{"compound": "tetragonal KN₃", "space_group": "I4/mcm", "method": "revPBE+D3", "volume [Å³/atom]": 17, "measured": "volume = 16.62 Å³/atom (diffraction)"}
{"compound": "monoclinic CuF₂", "space_group": "P2₁/c", "method": "MACE-MPA-0 (a learned potential that was trained on PBE), at its own relaxed structure and not DFT's", "volume [Å³/atom]": 12, "measured": "volume = 11.45 Å³/atom (diffraction)"}
{"compound": "B19 TiPt", "method": "OFR2", "volume [Å³/atom]": 15, "measured": "TiPt (Pm-3m): volume = 16.26 Å³/atom (diffraction)"}
{"compound": "As2 O5", "space_group": "P2₁2₁2₁", "method": "PET-OMat (a learned potential that was trained on PBE), at its own relaxed structure and not DFT's", "volume [Å³/atom]": 13, "measured": "volume = 12.07 Å³/atom (diffraction)"}
{"compound": "F6 Li2 Zr1", "space_group": "P3̄1m", "method": "BLYP", "volume [Å³/atom]": 12, "measured": "volume = 11.12 Å³/atom (diffraction)"}
{"compound": "dimorphite (As₄S₃)", "method": "DFT (r2SCAN)", "volume [Å³/atom]": 29, "measured": "volume = 26.28 Å³/atom (diffraction)"}
{"compound": "eulytite (Bi₄Si₃O₁₂)", "method": "r2SCAN+rVV10", "volume [Å³/atom]": 14, "measured": "volume = 14.32 Å³/atom (diffraction)"}
{"compound": "N1 Nb1", "space_group": "Fm3̄m", "method": "HSEsol", "volume [Å³/atom]": 10, "measured": "volume = 10.57 Å³/atom (diffraction)"}
{"compound": "Cs₂AgBiCl₆ double perovskite", "method": "rev-vdW-DF2", "volume [Å³/atom]": 31, "measured": "volume = 31.43 Å³/atom (293 K, diffraction)"}
{"compound": "layered LiCoO₂", "method": "revPBE", "volume [Å³/atom]": 8, "measured": "volume = 8.06 Å³/atom (diffraction)"}
{"compound": "orthorhombic perovskite LaGaO₃", "method": "PBE0", "volume [Å³/atom]": 12, "measured": "volume = 11.74 Å³/atom (diffraction)"}
{"compound": "NaAsS2", "space_group": "P21/c", "method": "AM05", "volume [Å³/atom]": 24, "measured": "volume = 23.00 Å³/atom (diffraction)"}